## Y₃Sc₂InN₆ (space group Cm), +4.5% shear strain between [100] and [010]
PBEsol results
remark: doubtful
electron effective mass m*: 0.33 m₀

## cubic GeTe (space group Fm-3m)
LDA results
average volume per atom: 25.4 Å3/atom
experiment: volume 26.81 Å³/atom (diffraction)

## BaCaOSe (space group P4/mmm)
HSE06@PBE results
theoretical lowest direct bandgap: 3.253 eV

## SmFe2SiC (space group Cmcm)
PBE results
average volume per atom: 13.7 Å3/atom